First-principles data

## Mn₆GaSn₂Si₃ [No. 65]
GGA-PBEsol results
density: 7.745 g/cm3
⟨d_NN⟩: 2.481 Å
lattice parameter along the a axis: 3.953 Å
length of lattice vector b: 11.88 Å
unit-cell edge length c: 6.585 Å
average distance from Ga to its 12 nearest neighbors: 2.745 Å

## Ag₂SnH₆ [No. 225]
r²SCAN results
density: 5.701 g/cm3
⟨d_NN⟩: 2.046 Å
lattice parameter along the a axis: 7.348 Å
mean Ag-site bond distance (CN = 12): 2.598 Å

## K₂PtBr₄ [No. 123]
r²SCAN results
density: 4.141 g/cm3
⟨d_NN⟩: 2.725 Å
lattice parameter along the a axis: 7.407 Å
unit-cell edge length c: 4.334 Å
average distance from the Br site to the atoms in its nearest-neighbour shell: 2.454 Å
lab value: a = 7.35, c = 4.326 Å (cell quoted from ICSD 6063)

## CeZrPd₂Sb₂ [No. 164]
GGA-PBEsol results
remark: not the ground state
density: 9.018 g/cm3
⟨d_NN⟩: 2.799 Å
lattice parameter along the a axis: 4.551 Å
unit-cell edge length c: 7.059 Å
mean Ce-site bond distance (CN = 14): 3.373 Å